Heusler YPd2Pb (Fm-3m): theory against experiment

Lattice constant a. Calculations give 6.782 Å with PBEsol. In the lab it is 6.778 Å (diffraction), 6.74 Å (powder X-ray diffraction) and 6.786 Å (powder X-ray diffraction).